CdHgSTe (Pmm2) by LDA (remark: without LO-TO splitting) → highest zone-center phonon 247 cm⁻¹
Hf₃C₂N (C2/m, #12), +2.25% biaxial strain in the (010) plane, other dimensions held by r2SCAN → density of states within about 0.4 eV of the Fermi level 0.183 states/eV per atom, energy relative to the unstrained cell 23.91 meV/atom, mean in-plane stress, positive in tension 13.56 GPa
Sn₂HfS₃Se₃ (Cm, #8) by optB88-vdW → theoretical smallest direct gap 0.629 eV
magnesium zinc oxide (MgZn₃O₄) (Cc, #9) by r2SCAN → shortest distance from O to its first shell of neighbours 1.958 Å, longest distance from O to its first shell of neighbours 1.993 Å
TlCuO (P4322) by PBEsol → theoretical band gap 0.3 eV
alumina (R3m, #160), -3% biaxial strain in the (0001) plane by PET-OMAD-S (machine-learned potential) (remark: without LO-TO splitting) → highest zone-center phonon 989 cm⁻¹; vs expt.: unstrained Al2O3 (corundum, R-3c): highest zone-centre phonon 751 cm⁻¹ (ceramic, Raman backscattering)
W-Mo compound W₄Mo (R3̄m, #166), +1% biaxial strain in the (0001) plane by PET-OMAD-S (machine-learned potential) → volume 16 Å³ per atom
Ti2N2O (Cmc21) by SevenNet-0 (machine-learned potential) → lowest optical phonon at the zone centre (negative if imaginary) 121.6 cm⁻¹
WMo3N4 (Imm2), -1.2% uniaxial strain along [001] by PBE → density of states within about 0.2 eV of the Fermi level 0.518 states/eV per atom
Li-In-Au-Sn compound LiInAuSn (F4̄3m, #216) by PET-OMat-S (machine-learned potential) → formation energy -0.2 eV per atom
tantalum tungsten molybdenum selenide (TaWMo₂Se₈) (P3m1, #156), +2% biaxial strain in the (0001) plane by PBE+D3(BJ) → strain normal to the (0001) plane -0.698 %
CoRuGeSi (Pm) by WC → magnetic moment 0.1 μB per atom